Q: What does PBE+D3(BJ) give for a sheet of TeCrO6 (space group Pm) (1 layer)?
A: The formation energy is -1.01 eV/atom.

Task: estimate the DFT-LDA result for the (101) surface plane of FeMn (space group #123) (11.9 Å film) (remark: doubtful: it includes the strain energy of another functional's geometry).
Answer: surface energy 3.38 J/m2

Task: estimate the r2SCAN meta-GGA result for the (11-20) surface plane of 3R-CuInO2 (5.0 Å film).
Answer: ionization energy 4.60 eV

Q: What does DFT (PBE) give for Rb2CdHgF6 (space group #225)?
A: The shear modulus (Hill average) is 17.07 GPa, the Young's modulus (Hill average) is 46.19 GPa, the highest zone-centre vibration of the computed cell is 452.9 cm⁻¹, the Poisson's ratio (Hill average) is 0.353, the longitudinal speed of sound in a polycrystal is 3.796 km/s and the transverse speed of sound in a polycrystal is 1.808 km/s.

Task: estimate the HSE06@PBE result for a freestanding sheet of InS (space group #194) (2 layers).
Answer: theoretical band gap 2.12 eV
When bulk InS (orthorhombic, Pnnm) is measured, the band gap is 1.9 eV.

Task: estimate the DFT (PBE) result for the (001) surface plane of stishovite (SiO2) (8.0 Å film).
Answer: ionization energy 6.74 eV
In the lab, SiO2 (amorphous) shows an ionisation energy of 9.4 eV.

Q: What does optB88-vdW give for Ta2C (space group #140)?
A: The density of states within about 0.4 eV of the Fermi level is 0.470 states/eV per atom.

Q: What does DFT (PBEsol) give for the (100) surface plane of ZrCuSiP (space group #129) (7.1 Å film)?
A: The work function is 4.74 eV.

Task: estimate the HSEsol result for the (110) surface plane of α-CuInSe2 (4.1 Å film).
Answer: theoretical smallest direct gap 2.230 eV
Experiment gives bulk CuInSe2 (chalcopyrite, I-42d) a band gap of 0.98 eV.

Task: estimate the DFT (PBEsol) result for Zr2CS MAX phase.
Answer: theoretical band gap 0.00 eV
In the lab, it shows a band gap of 0 eV (211 MAX phase, hexagonal, metallic, no gap).

Q: What does HSE06 hybrid DFT give for a freestanding sheet of SnZrO4?
A: The theoretical band gap is 4.32 eV.

Task: estimate the WC result for TiSiC2 (space group #156) (remark: doubtful: it includes the strain energy of another functional's geometry).
Answer: formation energy -0.16 eV/atom

Q: What does DFT (PBEsol) give for InAlAsSb (space group #156)?
A: The volume is 28.5 Å³/atom.

Q: What does HSE06@PBE give for the (010) surface of BaSnS2 (space group P21/c) (12.0 Å film)?
A: The ionization energy is 4.12 eV.

Task: estimate the DFT (PBE) result for a C-on-N substitution in Ge3N4 (space group #220) (1 in 16).
Answer: theoretical widest gap near the Fermi level 0.823 eV and theoretical gap between filled and empty levels 0.823 eV

Task: estimate the DFT (PBEsol) result for the (001) surface plane of NbW2Si6 (space group #69) (6.8 Å film).
Answer: surface energy 2.50 J/m2

Q: What does HSE06 hybrid DFT give for the (10-10) surface plane of wurtzite CdTe (4.0 Å film)?
A: The theoretical band gap is 2.48 eV.
Measurements on CdTe (P63mc) find a band gap of 1.47 eV (film, UV-Vis absorption).

Q: What does TPSS give for a neutral Ga vacancy (site 3 of 3) in InGaP2 (space group Pm) (24-atom cell, from the pure elements) (remark: doubtful: it includes the strain energy of another functional's geometry)?
A: The formation energy is 3.77 eV.

Q: What does MS2 give for the (110) surface plane of MgO (space group #216) (11.4 Å film)?
A: The theoretical smallest direct gap is 3.355 eV.
When bulk MgO (rock-salt, Fm-3m) is measured, the band gap is 8.0 eV (approximate value).

Task: estimate the DFT (PBEsol) result for a neutral H interstitial in rhombohedral BiAlO3 (space group R3c) (40-atom cell).
Answer: largest shift of a host atom 0.190 Å

Task: estimate the MACE-MPA-0+D3(BJ) (machine-learned potential) result for Se8S (space group P1) (remark: doubtful: it relaxed to a cell whose proportions differ from the given one's by over 8%).
Answer: formation energy 0.00 eV/atom

Task: estimate the DFT (PBEsol) result for the (111) surface plane of antifluorite K2Te (14.3 Å film).
Answer: ionization energy 3.55 eV

Task: estimate the PBE+D3(BJ) result for a N-on-O substitution (next to 4 Pb) in PbSnO2 (space group #129) (under +1.6% of biaxial strain in the (001) plane, 25% N).
Answer: lattice constant a 3.994 Å, lattice constant c 9.566 Å, mean distance from the doped site to its 4 nearest neighbours 2.301 Å and change in volume per atom -0.988 %

Task: estimate the WC result for a Sn-on-Zr substitution in TiZrCN (space group #160) (1 in 7) (remark: doubtful: it includes the strain energy of another functional's geometry).
Answer: substitution energy 6.11 eV

Task: estimate the DFT (PBEsol) result for NaAgRe2O8 (space group #82).
Answer: density 6.404 g/cm³, mean distance to the nearest neighbour 1.874 Å, lattice constant a 5.355 Å, lattice constant c 11.42 Å, mean distance from Ag to its 8 nearest neighbours 2.530 Å and mean distance from Na to its 8 nearest neighbours 2.539 Å

Task: estimate the DFT-LDA result for the (110) surface plane of B2 NiAl (space group #221) (8.2 Å film) (remark: doubtful: it includes the strain energy of another functional's geometry).
Answer: surface energy 1.99 J/m2

Q: What does DFT (PBE) give for CdHgSSe (space group #156) (remark: without LO-TO splitting)?
A: The highest zone-center phonon frequency is 232 cm-1.

Q: What does MACE-MPA-0 (machine-learned potential) give for the (100) surface of PdNi (space group C2/m) (4.3 Å film)?
A: The surface energy is 1.46 J/m2.

Task: estimate the PET-OMat-S (machine-learned potential) result for CrGeTe2 (space group #58).
Answer: volume 25.9 Å³/atom

Task: estimate the rVV10 result for a freestanding sheet of W2MoS6 (space group #8) (2 layers).
Answer: mean distance to the nearest neighbour 2.436 Å, height between the outermost atoms 9.390 Å and mean spacing of the layers 6.225 Å

Task: estimate the PBE+D3(BJ) result for a Cl-on-O substitution in α-SnO (1 in 16).
Answer: density of states within about 0.4 eV of the Fermi level 0.072 states/eV per atom

Q: What does DFT-LDA give for a freestanding sheet of In3Al2GaS3Se3?
A: The theoretical band gap is 2.17 eV.